## Au3InSnBi (R3), neutral H interstitial, 24-atom cell
PBEsol results
density of electronic states g(E) within roughly 0.4 eV on either side of the Fermi level: 0.398 states/eV per atom

## Y6Si2PTe3 (C2/m), neutral interstitial C atom, 36-atom cell
HISS results
density of electronic states g(E) within roughly 0.4 eV on either side of the Fermi level: 0.145 states/eV per atom

## BaCaZnIn (F-43m), neutral Ba on the Ca site, 32-atom cell
optB88-vdW results
density of electronic states g(E) within roughly 0.4 eV on either side of the Fermi level: 0.728 states/eV per atom

## Ba2YPdO6 (Fm-3m), neutral vacant Pd site, 40-atom cell
vdW-DF2 results
density of electronic states g(E) within roughly 0.4 eV on either side of the Fermi level: 0.981 states/eV per atom

## WVS2Se2 (P3m1), neutral S on the W site (next to 6 Se), 36-atom cell
rVV10 results
density of electronic states g(E) within roughly 0.4 eV on either side of the Fermi level: 0.387 states/eV per atom
spin polarisation near the Fermi level: -25.71 %
total magnetic moment per cell: 5.053 μ_B
maximum spin magnetic moment on a single atom: 0.789 μ_B

## Ge8SiC (Imm2), neutral Ge vacancy (site 7 of 8), 50-atom cell
HISS results
density of electronic states g(E) within roughly 0.4 eV on either side of the Fermi level: 0.033 states/eV per atom

## Zr6Sn2O (P4/mnc), Hf on the Zr site (13-fold site), 1 in 24
PBEsol results
density of electronic states g(E) within roughly 0.4 eV on either side of the Fermi level: 0.700 states/eV per atom

## La3Ag5Zn6 (C2/m)
r2SCAN+D4 results
density of electronic states g(E) within roughly 0.4 eV on either side of the Fermi level: 0.545 states/eV per atom

## NbRh (P2/m), Au on the Rh site (site 2 of 2), 1 in 12
HSE06 results
density of electronic states g(E) within roughly 0.4 eV on either side of the Fermi level: 0.686 states/eV per atom

## ZrWO4 (I4_1/amd)
PBEsol results
density of electronic states g(E) within roughly 0.4 eV on either side of the Fermi level: 0.662 states/eV per atom

## AuCu2Ag (P4/mmm)
r2SCAN+SOC results
density of electronic states g(E) within roughly 0.4 eV on either side of the Fermi level: 0.276 states/eV per atom

## Zr8C4N3O (R-3m), neutral vacant Zr site (next to 3 C and 3 N), 32-atom cell
MVS results
density of electronic states g(E) within roughly 0.4 eV on either side of the Fermi level: 0.220 states/eV per atom

## A15 Cr
HSEsol results
density of electronic states g(E) within roughly 0.4 eV on either side of the Fermi level: 0.394 states/eV per atom

## Y2VIr3 (R-3m), neutral vacant vanadium site, 24-atom cell
r²SCAN results
density of electronic states g(E) within roughly 0.4 eV on either side of the Fermi level: 0.535 states/eV per atom

## Co4Ga3Sn (R-3m), Sb on the Sn site, 1 in 4
LDA results
density of electronic states g(E) within roughly 0.4 eV on either side of the Fermi level: 0.691 states/eV per atom
spin polarisation near the Fermi level: 2.16 %
maximum spin magnetic moment on a single atom: 0.490 μ_B

## Ti6Pt7Al16 (Fm-3m), Co on the Pt site (site 1 of 2), 1 in 7
TM results
density of electronic states g(E) within roughly 0.4 eV on either side of the Fermi level: 0.365 states/eV per atom

## AuCu5Sn6 (R-3)
PBEsol results
density of electronic states g(E) within roughly 0.4 eV on either side of the Fermi level: 0.330 states/eV per atom

## Heusler TiCo2Al (Fm-3m), Ni on the Co site, 1 in 16
PBEsol results
density of electronic states g(E) within roughly 0.4 eV on either side of the Fermi level: 0.622 states/eV per atom
spin polarisation near the Fermi level: 27.56 %
total magnetic moment per cell: 6.988 μ_B
maximum spin magnetic moment on a single atom: 0.701 μ_B

## Ti2MnIr2NiAl2 (P-4m2), neutral vacant Ir site (site 1 of 2), 32-atom cell
HSE06 results
density of electronic states g(E) within roughly 0.4 eV on either side of the Fermi level: 0.278 states/eV per atom

## HfNb2C2 (C2/m), vanadium on the Nb site, 1 in 14
r²SCAN results
density of electronic states g(E) within roughly 0.4 eV on either side of the Fermi level: 0.320 states/eV per atom

## V4Cr3Ir (P4/mmm), Zr on the vanadium site, 1 in 16
LDA results
density of electronic states g(E) within roughly 0.4 eV on either side of the Fermi level: 0.666 states/eV per atom

## Nb4N5 (I4/m), In on the Nb site, 1 in 16
OFR2 results
density of electronic states g(E) within roughly 0.4 eV on either side of the Fermi level: 0.216 states/eV per atom

## NbVGe2Sb2 (P4mm)
LDA results
density of electronic states g(E) within roughly 0.4 eV on either side of the Fermi level: 0.389 states/eV per atom

## L12 Fe3Ge
r2SCAN+rVV10 results
density of electronic states g(E) within roughly 0.4 eV on either side of the Fermi level: 0.452 states/eV per atom
spin polarisation near the Fermi level: -5.16 %
maximum spin magnetic moment on a single atom: 2.749 μ_B
measured: ordered moment 2.2 μB (for Fe, by magnetisation measurements)

## In2AlPAs2 (P-3m1), neutral In on the Al site, 24-atom cell
HSE06 results
density of electronic states g(E) within roughly 0.4 eV on either side of the Fermi level: 0.366 states/eV per atom

## MoPt4 (I4/mmm), Ag on the Pt site (next to 12 Pt), 2.78% Ag
HISS results
density of electronic states g(E) within roughly 0.4 eV on either side of the Fermi level: 0.636 states/eV per atom

## IrAgCu2Al4 (P3m1), neutral Al on the Ir site, 32-atom cell
r2SCAN+SOC results
density of electronic states g(E) within roughly 0.4 eV on either side of the Fermi level: 0.246 states/eV per atom

## MnAu8Cu2 (C2/m)
r²SCAN results
density of electronic states g(E) within roughly 0.4 eV on either side of the Fermi level: 0.289 states/eV per atom
spin polarisation near the Fermi level: -3.83 %
maximum spin magnetic moment on a single atom: 4.374 μ_B

## ScNiZn4 (Pmma), Ta on the Sc site, 1 in 4
HSE06 results
density of electronic states g(E) within roughly 0.4 eV on either side of the Fermi level: 0.338 states/eV per atom

## MnNi6Zn (P-6m2), neutral vacant Ni site (site 1 of 2), 24-atom cell
HSE12s results
density of electronic states g(E) within roughly 0.4 eV on either side of the Fermi level: 0.271 states/eV per atom
spin polarisation near the Fermi level: -11.13 %
total magnetic moment per cell: 28.83 μ_B
maximum spin magnetic moment on a single atom: 4.272 μ_B

## FeB-type ZrGe, Ta on the Zr site, 1 in 16
PBEsol results
remark: doubtful: the average over energy may be far from the value at the Fermi level itself, and can even change the other way
density of electronic states g(E) within roughly 0.4 eV on either side of the Fermi level: 0.320 states/eV per atom

## MgRhSi2 (Cmcm)
r²SCAN results
density of electronic states g(E) within roughly 0.4 eV on either side of the Fermi level: 0.251 states/eV per atom